First-principles data

C, sheet | r2SCAN meta-GGA | lattice constant a 2.458 angstrom | average nearest-neighbor distance 1.419 angstrom | separation of the outermost nuclei along the surface normal 0.000 angstrom | smallest first-neighbour distance of carbon 1.419 angstrom | longest center-to-vertex distance in the C coordination polyhedron 1.419 angstrom
trigonal Cd₅PbS₅Se (P3m1, trigonal), P = 0.5 GPa | r2SCAN meta-GGA | lattice constant a 4.206 angstrom | length of lattice vector c 21.28 angstrom | calculated density 5.136 g/cm3 | average nearest-neighbor distance 2.571 angstrom | Pb-site bond length averaged over the 4 nearest neighbours 2.859 angstrom
tetragonal SnGeO₄ (I4̄m2, tetragonal), +1.2% axial strain in the [001] direction | DFT (PBE) | lattice constant a 3.905 angstrom | length of lattice vector c 9.935 angstrom | calculated density 5.598 g/cm3 | average nearest-neighbor distance 1.949 angstrom | smallest first-neighbour distance of germanium 1.894 angstrom | longest center-to-vertex distance in the Ge coordination polyhedron 1.987 angstrom
InGaAl2N4 (I-4), at 5 GPa | DFT (PBEsol) | lattice constant a 4.525 angstrom | length of lattice vector c 8.973 angstrom | calculated density 5.324 g/cm3 | average nearest-neighbor distance 1.917 angstrom | smallest first-neighbour distance of indium 2.115 angstrom | longest center-to-vertex distance in the In coordination polyhedron 2.115 angstrom
monoclinic Y₄SSeTe₄ (C2/m, monoclinic), P = 4 GPa | PBE+D3(BJ) | lattice constant a 19.33 angstrom | b 4.025 angstrom | length of lattice vector c 6.972 angstrom | calculated density 6.027 g/cm3 | average nearest-neighbor distance 2.877 angstrom | Y-site bond length averaged over the 6 nearest neighbours 2.892 angstrom
orthorhombic BaPbTi₂O₆ (Pmm2, orthorhombic), +1% axial strain in the [001] direction | DFT (PBEsol) | lattice constant a 3.919 angstrom | b 7.827 angstrom | length of lattice vector c 4.144 angstrom | calculated density 7.004 g/cm3 | average nearest-neighbor distance 2.034 angstrom | smallest first-neighbour distance of lead 2.507 angstrom
monoclinic Fe₂Co₂Pd₃Ni (P2/m, monoclinic), -1.6% equibiaxial strain in (001) | DFT (PBE) | lattice constant a 4.513 angstrom | b 2.602 angstrom | length of lattice vector c 8.791 angstrom | calculated density 9.906 g/cm3 | average nearest-neighbor distance 2.566 angstrom | smallest first-neighbour distance of cobalt 2.539 angstrom
monoclinic CoPt₃Ge₄ (Pm, monoclinic) | DFT (PBE) | lattice constant a 5.608 angstrom | b 3.683 angstrom | length of lattice vector c 6.158 angstrom | calculated density 12.20 g/cm3 | average nearest-neighbor distance 2.454 angstrom | angle β between the conventional lattice vectors a and c 90.17 deg
orthorhombic CsCuBr₃ (C222₁, orthorhombic), -1.5% equibiaxial strain in (010) | r2SCAN meta-GGA | lattice constant a 7.583 angstrom | b 12.92 angstrom | length of lattice vector c 12.53 angstrom | calculated density 4.720 g/cm3 | average nearest-neighbor distance 2.662 angstrom | smallest first-neighbour distance of copper 2.373 angstrom; vs experimental value: CsCuBr3 (C2221): a = 7.666, b = 12.776, c = 12.653 Å (diffraction, on the paper's own axes)
rhombohedral SnSi₇ (R3m, rhombohedral) | DFT (PBEsol) | lattice constant a 3.932 angstrom | length of lattice vector c 38.74 angstrom | calculated density 3.028 g/cm3 | average nearest-neighbor distance 2.374 angstrom
α-NaS (P6̄2m, hexagonal), +1% axial strain in the [112̄0] direction | DFT (PBEsol) | lattice constant a 7.587 angstrom | length of lattice vector c 5.262 angstrom | calculated density 2.077 g/cm3 | average nearest-neighbor distance 2.503 angstrom | smallest first-neighbour distance of sodium 2.830 angstrom | longest center-to-vertex distance in the Na coordination polyhedron 2.921 angstrom; vs experimental value: unstrained NaS (α, Na2O2 type, P-62m): a = 7.629, c = 5.394 Å (X-ray diffraction), density 2.01 g/cm³
bcc Ta, P = 3 GPa | DFT (PBEsol) | lattice constant a 3.267 angstrom | calculated density 17.23 g/cm3 | average nearest-neighbor distance 2.830 angstrom | smallest first-neighbour distance of tantalum 2.830 angstrom | longest center-to-vertex distance in the Ta coordination polyhedron 2.830 angstrom | relative volume variation -1.368 %; vs experimental value: Ta (Im-3m) at ambient pressure: a = 3.303 Å (293 K, X-ray diffraction), density 16600 kg/m³ (at STP)
orthorhombic Mn₂Ni₂N (Cmmm, orthorhombic) | DFT (PBE) | lattice constant a 6.088 angstrom | b 6.376 angstrom | length of lattice vector c 2.760 angstrom | calculated density 7.478 g/cm3 | average nearest-neighbor distance 1.932 angstrom | smallest first-neighbour distance of nickel 1.931 angstrom
trigonal Hf₂WMo₃N₆ (P3m1, trigonal) | r2SCAN meta-GGA | lattice constant a 2.925 angstrom | length of lattice vector c 17.18 angstrom | calculated density 11.91 g/cm3 | average nearest-neighbor distance 2.204 angstrom | smallest first-neighbour distance of tungsten 2.190 angstrom | longest center-to-vertex distance in the W coordination polyhedron 2.205 angstrom
HfCoNiSi2 (I-4m2) | DFT (PBEsol) | lattice constant a 3.688 angstrom | length of lattice vector c 9.629 angstrom | calculated density 8.935 g/cm3 | average nearest-neighbor distance 2.356 angstrom
tetragonal BaSnO₂S (P4/mmm, tetragonal), P = 1.5 GPa | DFT (PBEsol) | lattice constant a 4.221 angstrom | length of lattice vector c 4.935 angstrom | calculated density 6.047 g/cm3 | average nearest-neighbor distance 2.356 angstrom | smallest first-neighbour distance of tin 2.110 angstrom | longest center-to-vertex distance in the Sn coordination polyhedron 2.110 angstrom
Li2Co2O3 (P43212) | PBE+U | lattice constant a 5.921 angstrom | length of lattice vector c 8.432 angstrom
monoclinic PbPdCo₂O₄ (P2/m, monoclinic), -0.75% axial strain in the [010] direction | DFT (PBEsol) | lattice constant a 4.886 angstrom | b 2.893 angstrom | length of lattice vector c 6.560 angstrom | calculated density 9.149 g/cm3 | average nearest-neighbor distance 1.971 angstrom | smallest first-neighbour distance of oxygen 1.850 angstrom
Au2ZnSiS4 (I-42m), at 6 GPa | r2SCAN meta-GGA | lattice constant a 5.142 angstrom | length of lattice vector c 11.59 angstrom | calculated density 6.674 g/cm3 | average nearest-neighbor distance 2.225 angstrom | smallest first-neighbour distance of zinc 2.298 angstrom | longest center-to-vertex distance in the Zn coordination polyhedron 2.298 angstrom
monoclinic K₂CoMnF₈ (P2₁/c, monoclinic) | PBE+U | lattice constant a 5.870 angstrom | b 7.732 angstrom | length of lattice vector c 7.739 angstrom | angle β between the conventional lattice vectors a and c 90.00 deg
tetragonal Cu₂PbTiO₄ (I4̄m2, tetragonal), P = 10 GPa | DFT (PBE) | lattice constant a 4.116 angstrom | length of lattice vector c 11.57 angstrom | calculated density 7.562 g/cm3 | average nearest-neighbor distance 2.059 angstrom | smallest first-neighbour distance of oxygen 1.913 angstrom | longest center-to-vertex distance in the O coordination polyhedron 2.059 angstrom
Ga4Te2SeS (P3m1), P3m1 order with 0% unlike pairs | PBE+D3(BJ) | lattice constant a 3.892 angstrom | length of lattice vector c 16.04 angstrom | calculated density 5.091 g/cm3 | average nearest-neighbor distance 2.496 angstrom
InAl3N3As (P3m1), +1% biaxial strain in the (0001) plane | DFT (PBEsol) | lattice constant a 3.413 angstrom | length of lattice vector c 11.43 angstrom | calculated density 4.504 g/cm3 | average nearest-neighbor distance 2.003 angstrom | smallest first-neighbour distance of indium 2.131 angstrom | longest center-to-vertex distance in the In coordination polyhedron 2.223 angstrom
tetragonal CaCuSnO₄ (I4mm, tetragonal), P = 3 GPa | DFT (PBEsol) | lattice constant a 3.748 angstrom | length of lattice vector c 11.36 angstrom | calculated density 5.958 g/cm3 | average nearest-neighbor distance 2.033 angstrom | smallest first-neighbour distance of oxygen 1.879 angstrom | longest center-to-vertex distance in the O coordination polyhedron 2.286 angstrom
monoclinic Ti₆CN₅ (P2/m, monoclinic), +2.4% equibiaxial strain in (001) | DFT (PBEsol) | lattice constant a 5.297 angstrom | b 3.054 angstrom | length of lattice vector c 7.201 angstrom | calculated density 5.264 g/cm3 | average nearest-neighbor distance 2.124 angstrom | smallest first-neighbour distance of nitrogen 2.121 angstrom
rhombohedral ZrSnPtSe₆ (R3, rhombohedral), -0.8% equibiaxial strain in (0001) | rev-vdW-DF2 | lattice constant a 6.463 angstrom | length of lattice vector c 18.39 angstrom | calculated density 6.580 g/cm3 | average nearest-neighbor distance 2.585 angstrom | smallest first-neighbour distance of tin 2.712 angstrom | longest center-to-vertex distance in the Sn coordination polyhedron 2.743 angstrom
LiAlSn2P4 (I-4) | DFT (PBE) | lattice constant a 5.707 angstrom | length of lattice vector c 11.53 angstrom | calculated density 3.494 g/cm3 | average nearest-neighbor distance 2.442 angstrom | smallest first-neighbour distance of aluminum 2.403 angstrom | longest center-to-vertex distance in the Al coordination polyhedron 2.403 angstrom
half-Heusler TiNiSn (F4̄3m, cubic) | DFT (PBE) | lattice constant a 5.949 angstrom | calculated density 7.108 g/cm3 | average nearest-neighbor distance 2.576 angstrom | smallest first-neighbour distance of nickel 2.576 angstrom | longest center-to-vertex distance in the Ni coordination polyhedron 2.576 angstrom; vs experimental value: a = 5.93 Å (half-Heusler, MgAgAs type), density 7.14 g/cm³ (AgAsMg type, powder, X-ray density)
trigonal ScAl₂BN₄ (P3m1, trigonal) | DFT (PBE) | lattice constant a 3.104 angstrom | length of lattice vector c 10.07 angstrom | calculated density 3.278 g/cm3 | average nearest-neighbor distance 1.800 angstrom
monoclinic Hf₂TiMoSi₄ (Pm, monoclinic), +2% equibiaxial strain in (001) | r2SCAN meta-GGA | lattice constant a 5.176 angstrom | b 3.789 angstrom | length of lattice vector c 6.516 angstrom | calculated density 7.967 g/cm3 | average nearest-neighbor distance 2.537 angstrom | smallest first-neighbour distance of molybdenum 2.630 angstrom
rock-salt KBr (Fm3̄m, cubic) | DFT (PBEsol) | lattice constant a 6.528 angstrom | calculated density 2.842 g/cm3 | average nearest-neighbor distance 3.264 angstrom | minimum nearest-neighbour distance for K 3.264 angstrom; vs experimental value: a = 6.6 Å (NaCl type, 298 K), density 2.75 g/cm³ (rocksalt)
orthorhombic HfTiSi₄ (Amm2, orthorhombic), +2% axial strain in the [001] direction | DFT (PBEsol) | lattice constant a 3.588 angstrom | b 3.566 angstrom | length of lattice vector c 14.16 angstrom | calculated density 6.210 g/cm3 | average nearest-neighbor distance 2.517 angstrom | smallest first-neighbour distance of titanium 2.590 angstrom